Computed values

compound; symmetry; system; functional; remark; result; measured
InAuSb2; P-4m2; -; TPSS; -; average DOS within approximately ±0.2 eV of the Fermi level 0.494 states/eV per atom; -
pyrochlore Sc2Si2O7; Fd-3m; under an applied pressure of 4 GPa; PBEsol; without LO-TO splitting; top zone-centre optical mode 877 cm⁻¹; -
Nb3VC2Si2; Pm; -; r²SCAN; -; "crystal density 6.362 g/cc; average nearest-neighbor distance 2.210 Å; unit cell dimension a 5.398 Å; length of lattice vector b 3.162 Å; unit-cell parameter c 6.476 Å; lattice parameter β (conventional cell) 104.5 °"; -
Ba2ZrGeO6; Fm-3m; -; PBEsol; -; bulk modulus 172 GPa; -
rubidium potassium gold arsenide (RbK4AuAs2); R-3m; -; r²SCAN; -; "crystal density 3.766 g/cc; average nearest-neighbor distance 3.087 Å; unit cell dimension a 5.723 Å; unit-cell parameter c 27.45 Å; average As-site bond length (first coordination sphere) 2.495 Å"; -
manganese titanium fluoride (MnTiF6); Fm-3m; under uniaxial strain of -2% in the [111] direction; HSE06; -; magnetization M 0.62 μB per atom; -
silver scandium indium sulfide (Ag2ScInS4); I-4; sheared by +3.6% between the [001] and [100] axes; r²SCAN; without LO-TO splitting; top zone-centre optical mode 350 cm⁻¹; -
Ba-Mg compound BaMg; Pmma; -; AM05; -; average DOS within approximately ±0.4 eV of the Fermi level 0.994 states/eV per atom; -
Mg-Hf-Zr-In compound Mg2HfZr3In6; I4mm; -; r²SCAN; -; heat of formation -0.28 eV per atom; -
Rb2GeF4Br2; I4/mmm; +2.25% (100) biaxial strain; PBEsol; without LO-TO splitting; top zone-centre optical mode 552 cm⁻¹; -
Mg4SiGe; R-3m; -; HSE06; -; calculated band gap 0.55 eV; -
Ba-Hf-Ir-Al compound BaHfIrAl; F-43m; -; LDA; -; "reflectance R at λ = 589 nm 64.98 %; real refractive index (589 nm) 3.916; extinction coefficient κ (λ = 589 nm) 4.535; real refractive index (193 nm) 1.340; extinction coefficient κ (λ = 193 nm) 2.413"; -
yttrium gold telluride (YAuTe2); R-3m; -; HSE06; -; calculated band gap 1.67 eV; -
BeO; F-43m; -; r²SCAN; without LO-TO splitting; top zone-centre optical mode 726 cm⁻¹; BeO (bromellite, P63mc): highest zone-centre phonon = 1097 cm⁻¹ (Raman)
sodium silver aluminum fluoride (NaAg2AlF6); Fm-3m; -; HSE06; -; calculated band gap 4.38 eV; -
Zr-Ru-In compound Zr2Ru3In; P4/mmm; keeping the Ta2Ru3In lattice; PBEsol; -; "average DOS within approximately ±0.2 eV of the Fermi level 0.358 states/eV per atom; unscreened plasma energy averaged over polarisation directions 4.852 eV; Drude plasma frequency for light polarized in the basal plane 4.890 eV; ωp ∥ c 4.775 eV; bulk resistivity × MFP, directional mean 14.19 10⁻¹⁶ Ω m²; resistivity–mean free path product in the basal plane 14.55 10⁻¹⁶ Ω m²"; -
BaPH; R3m; -; PET-MAD-S 1.6 (machine-learned potential); -; volume per atom 24.5 Å³/atom; -
AgHg2GaS4; I-42m; -1% biaxial strain in the (001) plane; HISS+SOC; -; "calculated min. direct gap 1.735 eV; strain energy 0.860 meV/atom; mean in-plane normal stress in the tension-positive convention -0.604 GPa"; -
Be2Ge2PAs3; C2; -; r²SCAN; -; me* 0.32 mₑ; -
Sr2Ca2Mg2AsP3; Cm; +0.75% shear strain between [001] and [010]; PBEsol; -; "strain energy 0.171 meV/atom; shearing stress 0.298 GPa"; -
tantalum nitride (TaN); P6_3/mmc; -; HSE06; -; volume per atom 10.5 Å³/atom; volume = 9.89 Å³/atom (diffraction)
Mg-Sc-Pd-Zn compound Mg5ScPd3Zn3; Imm2; -; PET-OMat-S (machine-learned potential); -; lowest zone-centre optic mode frequency (negative when imaginary) 11.87 cm⁻¹; -
Al2AsSb; R3m; -; PET-MAD-S 1.6 (machine-learned potential); -; heat of formation -0.40 eV per atom; -
Pd-Pt-Ag compound Pd5PtAg2; P2/m; -; PBEsol; -; calculated band gap 0.00 eV; -